In the lab, In (I4/mmm) shows a volume of 26.14 Å³/atom (diffraction).
Task: estimate the DFT (PBE) result for In [Pm-3m] (remark: doubtful).
Answer: atomic volume 30 Å³/atom

Task: estimate the MACE-MPA-0 (machine-learned potential) result for TiSi [Pm-3m] (at 1.5 GPa).
Answer: atomic volume 15 Å³/atom

Q: What does r2SCAN meta-GGA give for CaMg₃ [Fm3̄m, No. 225]?
A: The atomic volume is 26 Å³/atom.

Q: What does AM05 give for TaNbO4 [Cmmm] (at 4 GPa)?
A: The atomic volume is 12 Å³/atom.

In the lab, GaAs (F-43m) shows a volume of 22.59 Å³/atom (diffraction).
Task: estimate the r2SCAN meta-GGA result for zinc-blende GaAs.
Answer: atomic volume 23 Å³/atom

Experiment gives HGaO2 (Pnma) a volume of 8.22 Å³/atom (293 K, diffraction).
Q: What does DFT (PBE) give for β-HGaO₂?
A: The atomic volume is 8 Å³/atom.

As measured, unstrained SrO (Fm-3m) has a volume of 14.99 Å³/atom (diffraction).
Task: estimate the CHGNet 0.3.0 (machine-learned potential) result for B1 SrO (uniaxial strain ∥ [001]: -1%).
Answer: atomic volume 18 Å³/atom

Task: estimate the revPBE result for ordered Sc₀.₅In₀.₅N [P4̄m2, No. 115].
Answer: atomic volume 16 Å³/atom

Task: estimate the MACE-MPA-0 (machine-learned potential) result for PdIn [Pm-3m].
Answer: atomic volume 18 Å³/atom

Q: What does r2SCAN meta-GGA give for Co₆HfZr₂Si₆ [C2/m, No. 12] (+1.6% isotropic strain within the (001) plane)?
A: The atomic volume is 13 Å³/atom.

Task: estimate the DFT (PBE) result for KYTi₂O₆ [P4/mmm, No. 123].
Answer: atomic volume 12 Å³/atom

Task: estimate the DFT (PBEsol) result for Fe2PBr [R3m].
Answer: atomic volume 18 Å³/atom

Experimentally, unstrained Ge (Fd-3m) has a volume of 22.64 Å³/atom (298 K, diffraction).
Q: What does DFT (PBEsol) give for hexagonal-diamond Ge [P63/mmc] (-1.2% biaxial strain in the (0001) plane)?
A: The atomic volume is 23 Å³/atom.

Task: estimate the DFT (PBEsol) result for RuAl₂N₃ [Pmmn, No. 59].
Answer: atomic volume 9 Å³/atom

Measurements on AlRu (Pm-3m) find a volume of 13.39 Å³/atom (diffraction).
Q: What does DFT (PBE) give for B2 AlRu [Pm-3m]?
A: The atomic volume is 14 Å³/atom.

Task: estimate the PET-OMat-S (machine-learned potential) result for CaZrC₄ [P2/m, No. 10] (P1̄ ordering, 67% unlike pairs) (remark: doubtful).
Answer: atomic volume 13 Å³/atom

Q: What does SevenNet-0 (machine-learned potential) give for Cs₂LiAsBr₆ [P4/mmm, No. 123]?
A: The atomic volume is 35 Å³/atom.

Task: estimate the rigid-ion Morse (force field) result for ordered MgSn₀.₅Si₀.₅O₃ [R3, No. 146].
Answer: atomic volume 10 Å³/atom

Task: estimate the DFT-LDA result for Al₂SbBi [P4̄m2, No. 115].
Answer: atomic volume 30 Å³/atom

In experiments on HfO2 (P21/c), the volume is 11.53 Å³/atom (diffraction).
Q: What does PET-OMAD-S+D3(BJ) (machine-learned potential) give for anatase HfO₂?
A: The atomic volume is 14 Å³/atom.

Q: What does PET-OMAD-S (machine-learned potential) give for HfNbO₄ [P4̄m2, No. 115] (uniaxial strain ∥ [001]: +2.4%)?
A: The atomic volume is 11 Å³/atom.

Task: estimate the r2SCAN meta-GGA result for RuCo₂NiSi₈ [R3m, No. 160] (uniaxial strain ∥ [112̄0]: -1.5%).
Answer: atomic volume 13 Å³/atom

Q: What does DFT (PBE) give for GaHg [P213]?
A: The atomic volume is 23 Å³/atom.

Q: What does SevenNet-0 (machine-learned potential) give for SrCaTiO₄ [I4mm, No. 107] (-2% isotropic strain within the (001) plane)?
A: The atomic volume is 13 Å³/atom.

Task: estimate the PET-OMAD-S (machine-learned potential) result for InScNP [P3m1] (+0.75% biaxial strain in the (0001) plane).
Answer: atomic volume 19 Å³/atom

Task: estimate the SevenNet-l3i5 (machine-learned potential) result for GeSO3 [P21/m] (remark: doubtful: it relaxed to a cell whose proportions differ from the given one's by over 8%).
Answer: atomic volume 18 Å³/atom

Task: estimate the DFT (PBEsol) result for KNaFeF4 [I4mm] (-2% uniaxial strain along [001]).
Answer: atomic volume 15 Å³/atom

Task: estimate the PET-OMat-S (machine-learned potential) result for ordered Ba₀.₅Sr₀.₅TiO₃ [P4/mmm, No. 123] (+1.2% isotropic strain within the (110) plane).
Answer: atomic volume 13 Å³/atom

Q: What does rev-vdW-DF2 give for ordered Cd₀.₇₅Hg₀.₂₅Se [Cm, No. 8]?
A: The atomic volume is 29 Å³/atom.

Task: estimate the EAM (force field) result for CoCu₃Al₅ [P2/m, No. 10].
Answer: atomic volume 17 Å³/atom

Task: estimate the SevenNet-0 (machine-learned potential) result for HfTiN2 [C2/m] (R-3m order).
Answer: atomic volume 11 Å³/atom

Q: What does DFT (PBE) give for B3AlN2As2 [P3m1]?
A: The atomic volume is 11 Å³/atom.